Q: What does DFT-PBEsol give for SiSn (Cm, monoclinic) ((100) plane strained biaxially by +2%, remaining dimensions unchanged)?
A: The density of states within about 0.2 eV of the Fermi level is 0.062 states/eV per atom, the energy relative to the unstrained cell is 9.137 meV/atom and the mean in-plane stress, positive in tension is 2.653 GPa.

Q: What does MACE-MPA-0+D3(BJ) (machine-learned potential) give for GaLaO6Sc2 (R3, rhombohedral)?
A: The formation energy is -3.29 eV per atom.

Q: What does MACE-MPA-0 (machine-learned potential) give for AgInO2 (R3m)?
A: The volume is 14.7 Å³ per atom.
When AgInO2 (R-3m) is measured, the volume is 14.63 Å³/atom (diffraction).

Q: What does vdW-DF-cx give for In5Sb2As3 (C2)?
A: The formation energy is -0.10 eV per atom.

Q: What does Vashishta (force field) give for wurtzite silicon carbide ((0001) plane strained biaxially by -0.75%) (remark: without LO-TO splitting)?
A: The highest zone-center phonon is 1018 cm⁻¹.
In experiments on unstrained SiC (3-layer polytype, F-43m), the highest zone-centre phonon is 795 cm⁻¹ (Raman).

Q: What does GFN1-xTB (tight binding) give for BiTe (P-3m1) (-3% biaxial strain in the (0001) plane, other dimensions held)?
A: The energy relative to the unstrained cell is 28.95 meV/atom and the mean in-plane stress, positive in tension is -5.333 GPa.

Q: What does PET-OMat-S (machine-learned potential) give for GeSiTi4 (P-6m2, hexagonal) (remark: without LO-TO splitting)?
A: The highest zone-center phonon is 339 cm⁻¹.

Q: What does DFT-r2SCAN give for cubic GaS8V4?
A: The formation energy is -1.14 eV per atom.

Task: estimate the DFT-PBEsol result for Al3GaIn2N6 (Cm, monoclinic).
Answer: hole mass (harmonic mean over directions) 0.482 m_e

Q: What does PET-OMat-S (machine-learned potential) give for N5NbTi4 (R-3m, rhombohedral) (uniaxial [0001] strain of -0.8%)?
A: The energy relative to the unstrained cell is 0.526 meV/atom and the uniaxial stress, positive in tension is -2.196 GPa.

Task: estimate the HSEsol result for a sheet of CoCl2 (cobalt chloride).
Answer: theoretical band gap 3.96 eV

Task: estimate the DFT-HSE06 result for a sheet of Mo2SeTe3 (+1% in-plane uniaxial strain perpendicular to the shortest lattice vector, other dimensions fixed) (remark: doubtful).
Answer: electron affinity 3.46 eV

Q: What does DFT-HSE06 give for Al3As3In2P2 (R3m, rhombohedral) (at 2 GPa)?
A: The theoretical smallest direct gap is 1.773 eV.

Task: estimate the DFT (LDA) result for Sc4In3AlN8 (Pm) (remark: doubtful).
Answer: electron effective mass 0.39 electron masses

Task: estimate the DFT-r2SCAN result for BiCeCu (F-43m, cubic).
Answer: volume 25.3 Å³ per atom

Q: What does DFT-PBE give for a sheet of Bi2Se2Te (+1.5% biaxial strain in its plane)?
A: The ionization energy is 6.03 eV.

Q: What does DFT-PBE give for HfMnO3 (R3c, rhombohedral)?
A: The formation energy is -2.66 eV per atom.

Q: What does DFT-PBEsol give for Ag2AlAsPt2 (P4mm, tetragonal) ((100) plane strained biaxially by +1%)?
A: The lattice constant c is 6.439 Å, the density is 11.57 g/cm³, the mean distance to the nearest neighbour is 2.554 Å, the shortest distance from Pt to its first shell of neighbours is 2.524 Å, the longest distance from Pt to its first shell of neighbours is 3.085 Å and the strain normal to the (100) plane is -1.498 %.

Q: What does DFT-PBE give for HfOS (hafnium oxysulfide) (P213, cubic)?
A: The shear modulus (Hill average) is 58.17 GPa, the Young's modulus (Hill average) is 153.7 GPa, the elastic constant C11 is 219.2 GPa, the elastic constant C12 is 105.3 GPa and the elastic constant C44 is 58.99 GPa.

Q: What does DFT-PBE give for BiLaO8V2 (I-4m2, tetragonal)?
A: The electron effective mass is 1.44 electron masses.

Q: What does vdW-DF2 give for Co6MoW (P-6m2, hexagonal) (uniaxial [11-20] strain of -2%)?
A: The theoretical band gap is 0.00 eV.

Task: estimate the MACE-MPA-0 (machine-learned potential) result for LiInTe2 (P3m1) (remark: without LO-TO splitting).
Answer: highest zone-center phonon 374 cm⁻¹

Q: What does rev-vdW-DF2 give for Al8C5 (R-3m, rhombohedral)?
A: The theoretical band gap is 0.00 eV.

Q: What does DFT-PBEsol give for a sheet of ZrSe2 (zirconium diselenide)?
A: The lattice constant a is 3.734 Å, the mean distance to the nearest neighbour is 2.673 Å and the height between the outermost atoms is 3.160 Å.